Simulation summary

HSE run on Mg₂HgZn₅Se₈ [No. 156], under uniaxial strain of +1.5% in the [112̄0] direction (remark: without LO-TO splitting) finished: top zone-centre optical mode = 332 cm⁻¹
HSE run on Zr₂NbIr₂ [No. 71] (remark: without LO-TO splitting) finished: top zone-centre optical mode = 238 cm⁻¹
rev-vdW-DF2 run on COSe [No. 160] (remark: without LO-TO splitting) finished: top zone-centre optical mode = 1954 cm⁻¹
HSE06+D3(BJ) run on 2H-TaS₂, under biaxial strain of +1.5% in the (0001) plane (remark: without LO-TO splitting) finished: top zone-centre optical mode = 418 cm⁻¹ [measured: unstrained TaS2 (2H, P63/mmc): highest zone-centre phonon 400 cm⁻¹ (Raman spectroscopy)]